Calculated properties

| Compound | Space group | System | Method | Remark | Result | lab value |
|---|---|---|---|---|---|---|
| Ge₃Si | P3̄m1 | +1.6% uniaxial strain along [0001] | PET-OMAD-S (machine-learned potential) | - | minimum optical phonon frequency ω_min at the Γ point (imaginary modes negative) 51.20 cm-1 | - |
| MgO₃Zn₂ | Cmc2₁ | - | GGA-PBEsol | - | calculated bandgap 1.33 eV | MgO3Zn2 (alloy, P63mc): band gap = 3.99 eV (film, optical transmission) |
| dicesium trisulfide (Cs₂S₃) | Cmc2₁ | - | GGA-PBEsol | - | average electron effective mass 0.65 m_e | - |
| YAgSTe | Pmm2 | - | GGA-PBEsol | - | ΔEf -1.07 eV per atom | - |
| CSn₃ | P3̄m1 | - | r²SCAN+rVV10 | - | density of electronic states g(E) within roughly 0.2 eV on either side of the Fermi level 0.373 states/eV per atom | - |
| titanium(IV) oxide (TiO₂) | P3̄m1 | - | PBE+D3(BJ) | - | calculated density 3.825 g/cm3; mean distance to the closest neighbouring atom 1.973 angstrom; a-axis lattice constant 2.978 angstrom; lattice parameter c 4.515 angstrom; average distance from the O site to its 3 nearest neighbors 1.973 angstrom | TiO2 (rutile, P42/mnm): density = 4.2 g/cm³ |
| zinc-blende indium monophosphide | - | - | GW (G0W0@LDA) | - | calculated bandgap 1.24 eV | band gap = 1.35 eV (300 K) |
| AsIn₂P | R3m | +3% biaxial strain in the (0001) plane | GFN1-xTB (tight binding) | - | atomic volume 28.2 Å^3/atom | - |
| TaNBr | Cmmm | - | GGA-PBE | - | density of electronic states g(E) within roughly 0.2 eV on either side of the Fermi level 0.454 states/eV per atom | - |
| alpha-cristobalite SiO2 | P41212 | - | GGA-PBEsol | - | atomic volume 14.9 Å^3/atom | volume = 14.27 Å³/atom (296 K, diffraction) |
| CdHgS₂ | P6₃mc | +1.5% shear strain between [0001] and [11-20] | B3PW91 | - | calculated Eg (direct) 1.342 eV | - |
| zinc-blende ZnS | - | at 6 GPa | GGA-PBEsol | - | ε∞ (isotropic average) 6.085 | ZnS (zinc blende, F-43m) at ambient pressure: electronic permittivity = 5.1 |
| zinc pyroarsenate (Zn₂As₂O₇) | C2/m | - | PBE+D3 | - | calculated bandgap 2.00 eV | - |
| Al₂Se₂Te | R3m | - | PBE+D3(BJ) | - | density of electronic states g(E) within roughly 0.2 eV on either side of the Fermi level 0.210 states/eV per atom | - |
| cadmium diphosphide (CdP₂) | I4₁22 | +4.5% shear strain between [110] and [001] | r²SCAN | - | mean distance to the closest neighbouring atom 2.334 angstrom; shortest Cd–neighbor distance in the first coordination shell 2.583 angstrom; longest Cd bond length in the first coordination shell 2.689 angstrom | - |
| 19H-SiC | P3m1 | +1.5% biaxial strain in the (0001) plane | GGA-PBE | - | energy relative to the unstrained structure 8.008 meV atom⁻¹; average in-plane stress (tensile positive) 8.167 GPa | - |
| HfS₂Se₂V | - | nanosheet | HSE | - | largest local spin magnetic moment μ_spin 1.538 μ_B | - |
| Sc5Al2N7 | R-3m | +1% biaxial strain in the (0001) plane | GGA-PBE | - | atomic volume 10.8 Å^3/atom | - |
| wurtzite cadmium(II) telluride | P6₃mc | +1% uniaxial strain along [1-100] | GGA-PBE | - | atomic volume 36.6 Å^3/atom | unstrained CdTe (F-43m): volume = 34.01 Å³/atom (diffraction) |
| B27 titanium monosilicide | - | -1% uniaxial strain along [010] | PET-OMat-S (machine-learned potential) | without LO-TO splitting | highest optical phonon frequency at Γ 447 cm-1 | - |
| AlGa₂N₄Y | P4̄2m | - | PET-OMat-S (machine-learned potential) | - | atomic volume 13.0 Å^3/atom | - |
| N₆RuSc₅ | P3̄m1 | - | GGA-PBE | - | density of electronic states g(E) within roughly 0.4 eV on either side of the Fermi level 0.292 states/eV per atom | - |
| Fe₄TaY | P6̄m2 | no spin | revPBE | doubtful: it includes the strain energy of another functional's geometry | ΔE relative to the FM-initialized calculation 183.0 meV per Fe atom | - |
| 3C-aluminium nitride | - | +1.6% biaxial strain in the (110) plane, other dimensions held | PBE+D3 | - | energy relative to the unstrained structure 8.091 meV atom⁻¹; average in-plane stress (tensile positive) 7.497 GPa | - |
| Ni2GaAl | P4/mmm | -1% biaxial strain in the (110) plane | PET-MAD-S 1.6 (machine-learned potential) | - | atomic volume 11.8 Å^3/atom | - |
| rock-salt sodium bromide | - | +1.2% biaxial strain in the (001) plane | GGA-PBE | without LO-TO splitting | highest optical phonon frequency at Γ 135 cm-1 | NaBr (Fm-3m): highest zone-centre phonon = 135 cm⁻¹ (film, far-infrared transmission) |
| CdIn2Se4 | Aem2 | - | GGA-PBE | - | atomic volume 30.4 Å^3/atom | - |
| AlB₄Sc | Pmmm | - | PET-OMat-S (machine-learned potential) | - | atomic volume 9.2 Å^3/atom | - |
| silver indium molybdate (AgInMo₂O₈) | I4̄ | at 10 GPa | HSE06@PBE | - | calculated bandgap 2.39 eV | AgInMo2O8 (phase not stated): optical gap = 2.25 eV (powder, nanostructure, hydrothermal nanosheets, UV-vis diffuse reflectance) |
| Fe₂Mn | Fmmm | - | GGA-PBE | - | magnetic moment per atom 1.66 μ_B/atom | - |
| HgLiMg₂ | Fm3̄m | - | GGA-PBE | - | a-axis lattice constant 6.794 angstrom; calculated density 5.424 g/cm3; mean distance to the closest neighbouring atom 2.942 angstrom | - |
| iridium monosilicide (IrSi) | Pmmn | at 8 GPa | vdW-DF-cx | - | density of electronic states g(E) within roughly 0.2 eV on either side of the Fermi level 0.444 states/eV per atom; mean Fermi velocity ⟨vF⟩ 5.161 10⁵ m/s | - |